Formula, Symmetry, Case, Theory, Remark, Result, experiment
La2YIn3Se6, "C2/m, no. 12", -, r2SCAN meta-GGA, -, aggregate shear-wave velocity V_S 1.938 km s⁻¹; Debye characteristic temperature from elastic data 205.0 K, -
Al3B3N4As2, "P3m1, no. 156", -, r2SCAN meta-GGA, -, volume per atom 11.1 Å³ per atom, -
C5H9NO3S, "P1, no. 1", at p = 1.5 GPa, r2SCAN+D3(BJ), -, lowest q = 0 optical phonon frequency ν_opt (minus sign if imaginary) 88.65 cm⁻¹, -
W2VSe4Te2, "P3m1, no. 156", biaxially strained by -1% in the (0001) plane, rVV10, -, electronic DOS in a window of about ±0.2 eV centered on the Fermi energy 0.239 states/eV per atom; highest spin moment of any atom 0.816 μB; strain energy 2.160 meV/atom; mean biaxial stress (tension positive) -1.569 GPa, -
Ag5Si, "C2/m, no. 12", -, WC, -, electronic DOS in a window of about ±0.2 eV centered on the Fermi energy 0.251 states/eV per atom, -
Ba3Pb5O8, "I4mm, no. 107", -, DFT (PBEsol), -, median energy of optical transitions 4.797 eV, -
ordered Cd0.5Hg0.5S, "Pna21, no. 33", biaxially strained by +1.5% in the (001) plane, r2SCAN+SOC, -, hole eff. mass (directional harmonic avg.) 0.306 m₀, -
α-PbO2-type SnO2, -, biaxially strained by -4.5% in the (100) plane, r2SCAN meta-GGA, -, absorption edge at α = 10 μm⁻¹ 4.388 eV; reflectivity at 589 nm 11.82 %; refractive index at a wavelength of 589 nm 2.048; extinction coefficient at 589 nm 0.000; refractive index at a wavelength of 193 nm 2.234; extinction coefficient at 193 nm 0.490, "unstrained SnO2 (cassiterite, P42/mnm): refractive index = 1.9968 (at 589 nm, anisotropic crystal)"
CuAl5, "P-3m1, no. 164", -, r2SCAN meta-GGA, -, compression modulus 101 GPa, -
alpha-YSF, P4/nmm, -, r2SCAN meta-GGA, -, volume per atom 16.2 Å³ per atom, YSF (P63/mmc): volume = 19.75 Å³/atom (diffraction)
wurtzite InAs, -, +2.25% [0001]/[1-100] shear strain, r2SCAN meta-GGA, -, mean nearest-neighbour distance 2.639 Å; d_min(As–first shell) 2.638 Å; maximum first-shell bond length around arsenic 2.653 Å, -
Mn2CrGeS6, R3, -, HSE06 hybrid DFT, -, computed bandgap 0.00 eV, -
half-Heusler YNiBi, F-43m, -1% biaxial strain in the (001) plane, HSEsol, -, computed bandgap 0.28 eV, -
wurtzite HgS, P63mc, -, DFT (PBEsol), -, G_H 15.40 GPa; Young's modulus E in the Hill approximation 42.54 GPa; single-crystal elastic constant C11 81.86 GPa; single-crystal elastic constant C12 52.77 GPa; single-crystal elastic constant C13 43.89 GPa; single-crystal elastic constant C33 91.59 GPa, -
C3H3BrN2O3, "P21/m, no. 11", biaxially strained by -0.5% in the (100) plane, DFT-LDA, -, computed bandgap 3.12 eV, -
ZnPbSi4N2, "P-6m2, no. 187", in the unit cell of ZnPbGe4N2, r2SCAN-L, -, electronic DOS in a window of about ±0.2 eV centered on the Fermi energy 0.302 states/eV per atom, -
SrPdCl6, "R-3, no. 148", -, DFT-LDA, -, single-crystal elastic constant C13 30.91 GPa; single-crystal elastic constant C33 60.55 GPa; single-crystal elastic constant C44 13.76 GPa; ν_VRH 0.381; polycrystalline P-wave velocity 3.952 km s⁻¹; aggregate shear-wave velocity V_S 1.734 km s⁻¹, -
NaCl3, R-3m, "+1% uniaxial strain along [1-100], other dimensions held", vdW-DF-cx, -, strain energy 0.138 meV/atom; longitudinal stress in uniaxial tension (+) or compression (−) 0.147 GPa, -
NiPtTe10, "C2/m, no. 12", -, DFT (PBEsol), -, electronic DOS in a window of about ±0.4 eV centered on the Fermi energy 0.435 states/eV per atom, -
ordered In0.6Al0.4P, "R3m, no. 160", "biaxially strained by -3% in the (11-20) plane, cell otherwise fixed", HSE06 hybrid DFT, -, computed minimum direct energy gap 2.264 eV, "In0.6Al0.4P (alloy, P63mc): band gap = 2.23 eV (nanostructure, 300 K, photoluminescence)"
MgCdZn2S4, R3m, -, HSE06 hybrid DFT, -, computed bandgap 2.79 eV, -
Mg4NiRhCo2Sb4, "I222, no. 23", -, HSE06 hybrid DFT, -, electronic DOS in a window of about ±0.4 eV centered on the Fermi energy 0.252 states/eV per atom; near-E_F spin polarization -6.42 %; highest spin moment of any atom 1.749 μB, -
Ni3Cu7, "C2/m, no. 12", biaxially strained by +2% in the (010) plane, DFT (PBEsol), -, volume per atom 11.2 Å³ per atom, -
Fe3CoPdCu, "P3m1, no. 156", -, DFT (PBEsol), -, compression modulus 198 GPa, -
SnNb2O6, "C2/c, no. 15", biaxially strained by +1.5% in the (001) plane, r2SCAN meta-GGA, -, strain energy 3.691 meV/atom; mean biaxial stress (tension positive) 3.254 GPa, -
Sb4Ta2O11, "P-1, no. 2", -, DFT (PBEsol), doubtful, hole eff. mass (directional harmonic avg.) 3.094 m₀, -
C10H10Cl2HgN6O2, P-1, at 1.5 GPa, HSE06+D3, -, computed minimum direct energy gap 3.476 eV, -
ScFeSb, "P63mc, no. 186", "AFM, alternating (11-20) planes", DFT (PBEsol), -, volume per atom 17.8 Å³ per atom, -
Pt3Ni2, P-1, spins ferromagnetic, HSE06 hybrid DFT, -, computed bandgap 0.00 eV, -
β-AgLi, "Pm-3m, no. 221", -, r2SCAN meta-GGA, -, electronic DOS in a window of about ±0.2 eV centered on the Fermi energy 0.284 states/eV per atom; average Fermi velocity 10.60 10⁵ m/s, -
Zr4In2AlGa, "Cmmm, no. 65", biaxially strained by +2% in the (001) plane, r2SCAN meta-GGA, -, maximum first-shell bond length around zirconium 3.147 Å; strain perpendicular to the (001) plane -1.159 %, -
SrAl2ZrO6, "R32, no. 155", -, WC, -, computed bandgap 3.57 eV, -